First-principles data

We ran HLE17 on CuPd<sub>2</sub>La<sub>2</sub> (Immm) and found that its DOS near E<sub>F</sub> (about ±0.2 eV) is 1.512 states/eV per atom.

We ran DFT (PBEsol) on a neutral indium self-interstitial in InScRb<sub>2</sub>Br<sub>6</sub> (R-3) (supercell size: 30 atoms) and found that its cell spin magnetic moment is 1 Bohr magnetons and its largest single-site spin moment (m<sub>max</sub>) is 0.160 Bohr magnetons.

When Zr<sub>7</sub>Hf<sub>2</sub> (P-62m) is calculated with DFT (r2SCAN), the cell length a is 8.737 Å, the unit-cell edge length c is 3.146 Å, the mass per unit volume is 7.948 g/cc, the mean distance to the closest neighbouring atom is 3.004 Å and the shortest interatomic contact is 2.970 Å.

We ran hybrid DFT (HSE06) on ScBN<sub>2</sub> (11-20) (P3m1) (t<sub>film</sub> = 6.1 Å) and found that its calculated energy band gap is 1.94 eV.

We ran hybrid DFT (HSE06) on PdRb<sub>2</sub>H<sub>4</sub> (100) (I4/mmm) (t<sub>film</sub> = 12.0 Å) and found that its calculated energy band gap is 3.72 eV.

We ran optB86b-vdW on Ge substituting for Ga (next to 3 As and 1 P) in Ga2AlPAs2 (C2) (1 in 12) (remark: doubtful: it includes the strain energy of another functional's geometry) and found that its substitutional energy is 1.32 eV.

We ran hybrid DFT (HSE06) on Cu<sub>2</sub>SrBaSi<sub>2</sub> (P-3m1) (remark: doubtful: it includes the strain energy of another functional's geometry) and found that its formation energy is -0.28 eV atom⁻¹.

As measured, MnSn2 (I4/mcm) has an ordered moment of 2.33 μB (for Mn, neutron diffraction). We ran DFT (r2SCAN) on MnSn2 (I4/mcm) and found that its DOS near E<sub>F</sub> (about ±0.4 eV) is 0.506 states/eV per atom, its spin polarisation near the Fermi level is -18.77 % and its largest single-site spin moment (m<sub>max</sub>) is 2.909 Bohr magnetons.

We ran DFT (PBEsol) on a neutral titanium antisite on the manganese site in MnMo<sub>2</sub>Ti (F-43m) (supercell size: 32 atoms) and found that its DOS near E<sub>F</sub> (about ±0.4 eV) is 0.745 states/eV per atom.

When a film with its surfaces parallel to the (10-10) planes of YLi<sub>3</sub>As<sub>2</sub> (approximately 11 Å thick, indexed in the ordered unit cell, with In on the outermost Li sites) is calculated with DFT (PBEsol), the work function φ is 4.75 eV.

When orthorhombic YbLaO<sub>3</sub> (100) (Pnma) (t<sub>film</sub> = 6.0 Å) is calculated with DFT (r2SCAN) (remark: 4f levels left out), the EA is 2.05 eV.

When an arsenic substitutional on oxygen (site 5 of 5) in NiBa<sub>2</sub>Te<sub>4</sub>O<sub>10</sub>Cl<sub>2</sub> (P-1) (substituted fraction x = 1/20) is calculated with DFT (r2SCAN) (remark: doubtful), the substitutional energy is 4.58 eV.

When a neutral silicon vacancy (4-fold site) in NiNbSi<sub>2</sub> (P4/nmm) (supercell size: 32 atoms) is calculated with DFT (PBEsol), the DOS near E<sub>F</sub> (about ±0.4 eV) is 0.589 states/eV per atom, the cell spin magnetic moment is 0.000 Bohr magnetons and the largest single-site spin moment (m<sub>max</sub>) is 0.000 Bohr magnetons.

When MoNb<sub>3</sub>N<sub>4</sub> (Amm2) is calculated with MACE-MPA-0 (machine-learned potential), the polycrystalline shear modulus in the Voigt-Reuss-Hill approximation is 164.4 GPa, the E<sub>VRH</sub> is 433.5 GPa and the Poisson's ratio (Voigt–Reuss–Hill average) is 0.319.

We ran optB88-vdW on a neutral W vacancy in Ta6WC7 (C2/m) (56-atom cell) and found that its DOS near E<sub>F</sub> (about ±0.4 eV) is 0.308 states/eV per atom.

When the (11-20) surface of V2S3 (R-3c) (8.4 Å film) is calculated with DFT (PBEsol), the DOS near E<sub>F</sub> (about ±0.2 eV) is 0.758 states/eV per atom, the spin polarisation near the Fermi level is 13.78 % and the largest single-site spin moment (m<sub>max</sub>) is 0.915 Bohr magnetons.